rhombohedral Be₃Mo (R3̄m) by DFT (r2SCAN) -> volume per atom 9.6 Å³ per atom
orthorhombic B₂O₃ (Cmc2₁) by DFT (r2SCAN) -> volume per atom 7.4 Å³ per atom [experiment: B2O3 (P3121): volume 9.05 Å³/atom (diffraction)]
cubic In₁₂CuLa₄ (Im3̄m) by DFT (r2SCAN) -> ΔE_f -0.55 eV atom⁻¹
orthorhombic CoZn₃Te₅ (Pmn2₁) by r²SCAN+rVV10 -> volume per atom 26.0 Å³ per atom
triclinic HfScY₂La₃BaO₁₂ (P1) by hybrid DFT (HSE06) -> calculated lowest direct bandgap 6.06 eV, calculated electronic band gap E_g with SOC included 6.02 eV
monoclinic MoNiCa₂O₆ (P2₁/c) by r²SCAN+U -> ΔE_f -2.49 eV atom⁻¹
tetragonal Ga₃In₂N₅ (P4₂/mmc) by DFT (r2SCAN) -> volume per atom 13.2 Å³ per atom
AuNbS2 (P63/mmc), no spin by r²SCAN+rVV10 -> ΔE_f -0.96 eV atom⁻¹
orthorhombic AuAsO₃ (Pnna) by hybrid DFT (HSE06) -> calculated energy band gap 1.70 eV
hexagonal OsRe₃Zr₂ (P6₃/mmc) by DFT (r2SCAN) -> ΔE_f -0.44 eV atom⁻¹
orthorhombic ZnPdNa (Amm2) by DFT (r2SCAN) -> volume per atom 21.6 Å³ per atom
orthorhombic NbCo₂Si (Pnma) by DFT (r2SCAN) -> crystal density 7.92 g/cm^3, energy relative to competing phases 129 meV/atom, E_coh 5.53 eV atom⁻¹, total DOS at the Fermi energy 0.73 per eV per atom
CdGa6GeAs8 (F-43m) by r²SCAN+rVV10 -> magnetic moment per atom 0.00 μB/atom
monoclinic ZrPtAg₂O₅ (P2₁/c) by DFT (r2SCAN) -> calculated energy band gap 0.00 eV
quartz-type BPO₄ (P3₁21) by G0W0 with the Bethe-Salpeter equation (from r²SCAN) -> G0W0-BSE energy of the first direct exciton 10.35 eV, calculated binding energy of the exciton associated with the optical gap 1.03 eV
rhombohedral CoNi₂Te₂ (R3̄m) by DFT (r2SCAN) -> volume per atom 17.6 Å³ per atom